When O substituting for N (next to 1 Al and 3 Ga) in Ga3AlN2P2 (P3m1) (1 in 8) is calculated with PBE+D3(BJ), the electronic density of states near the Fermi level (within about 0.4 eV) is 0.073 states/eV per atom.

We ran MACE-MPA-0 (machine-learned potential) on rutile molybdenum dioxide (001) (8.0 Å film) (remark: doubtful: the cells may differ in a second way, such as a distortion that only some of them made, so their differences needn't come from the stated change) and found that its surface energy σ is 1.8 J m-2.

When a two-dimensional structure of HfPtSSe$_3$ (Pm, no. 6) (1 layer) is calculated with MACE-MPA-0+D3(BJ) (machine-learned potential), the energy of cleavage is 0.6 J m-2.

We ran PET-OMat-S (machine-learned potential) on Ga$_2$NAs (Pmc2$_1$, no. 26) and found that its E$_f$ is -0.2 eV per atom.

When CdHg2Te3 (P3m1) is calculated with DFT-r2SCAN, the E$_f$ is -0.3 eV per atom.

We ran DFT-PBE on substitutional Cd on the Pd site in PdNi (R-3m, no. 166) (25% Cd) and found that its a-axis lattice constant is 2.738 angstrom, its lattice parameter c is 25.64 angstrom, its average nearest-neighbor distance at the 12-coordinate dopant site is 2.789 angstrom and its change in average atomic volume is 3.889 %.

When Zr substituting for Nb in HfNbC2 (R-3m) (1 in 7) is calculated with DFT-PBEsol, the electronic density of states near the Fermi level (within about 0.4 eV) is 0.285 states/eV per atom.

When PdNi3Ge2Si2 (Pm) is calculated with PET-OMat-S (machine-learned potential), the volume is 14 Å³/atom.

When Ta substituting for Mo in ReMoO6 (P4mm) (1 in 4) is calculated with PET-OMAD-S (machine-learned potential), the substitution energy is -2.2 eV.

When substitutional Pb on the Sn site in Ni$_3$Sn (P6$_3$/mmc, no. 194) (1 in 6) is calculated with DFT-PBE (remark: doubtful: it includes the strain energy of another functional's geometry), the substitution energy is 1.4 eV.

We ran DFT-PBE on Ti$_3$CN$_2$ (P-3m1, no. 164) and found that its a-axis lattice constant is 3.025 angstrom and its lattice parameter c is 7.409 angstrom.

When ScNb (11-20) (P-6m2, no. 187) (6.1 Å film) is calculated with DFT-PBE, the surface energy σ is 1.3 J m-2.

Experiment gives the (111) surface of Pd (Fm-3m) a work function of 5.55 eV ((111) face). When the (111) surface of Pd (Fm-3m) (15.9 Å film) is calculated with DFT-PBEsol, the work function is 5.4 eV.

We ran DFT-r2SCAN on the (100) surface of PbSn4Se5 (I4/mmm) (4.2 Å film) and found that its mean nearest-neighbour (NN) spacing is 2.771 angstrom, its z$_{max}$ − z$_{min}$ of the slab's atomic positions is 2.265 angstrom and its smallest interatomic separation is 2.759 angstrom.

We ran DFT (LDA) on Ge$_3$Si$_{12}$P (P1, no. 1) (middle pair) and found that its calculated energy gap between occupied and unoccupied states is 0.000 eV.

When the (001) surface of rutile GeO2 (P42/mnm) (7.2 Å film) is calculated with DFT-PBE, the conduction band minimum below the vacuum level is 6.4 eV.

When a neutral vacancy on the Ga sublattice (5-fold site) in K$_2$Ga$_3$ (I4/mmm, no. 139) (30-atom cell, K-rich) is calculated with DFT (LDA), the formation energy E$_f$ is 0.9 eV.

We ran DFT-PBEsol on neutral interstitial O in hafnium oxide (Pbca, no. 61) (24-atom cell, O-rich) (remark: doubtful: it includes the strain energy of another functional's geometry) and found that its formation energy E$_f$ is 1.1 eV.

When Pb$_2$SnS$_2$Se (11-20) (P3m1, no. 156) (6.4 Å film) is calculated with MACE-MPA-0 (machine-learned potential), the surface energy σ is 0.4 J m-2.

When Pd substituting for Ni in NiAl3 (Cmmm) (25% Pd) is calculated with DFT-PBEsol, the electronic density of states near the Fermi level (within about 0.4 eV) is 0.394 states/eV per atom.

When ZnHg$_5$Te$_6$ (P1, no. 1) is calculated with PET-OMAD-S (machine-learned potential), the volume is 29 Å³/atom.

We ran DFT-PBE on BaMn$_2$P$_2$ (101) (I4/mmm, no. 139) (7.2 Å film) and found that its net magnetic moment μ is 0.9 μB/atom.

When ilmenite-type magnesium metagermanate (R-3, no. 148) is calculated with PBE+D3 (remark: doubtful), the hole eff. mass (directional harmonic avg.) is 2.030 m₀.

When ordered Si$_{1.5}$Ge$_{0.5}$C (110) (C222$_1$, no. 20) (13.6 Å film) is calculated with PW91, the conduction band minimum below the vacuum level is 4.2 eV.